When GaAlAgS3Br in Cm (superlattice with 1/1 periodicity) is calculated with PET-OMAD-S (machine-learned potential), the mean atomic volume is 23.1 A^3/atom.

When ThSi2-type YSi2 in I41/amd is calculated with r²SCAN+SOC, the mean atomic volume is 19.2 A^3/atom. Experimentally, YSi2 (P6/mmm) has a volume of 17.53 Å³/atom (diffraction).

When Al4Cu in C2/m is calculated with r2SCAN, the mean atomic volume is 14.9 A^3/atom.

When HfFeZn2Ag2 in Imm2 (1 + 1 superlattice) is calculated with HISS, the mean atomic volume is 16.7 A^3/atom.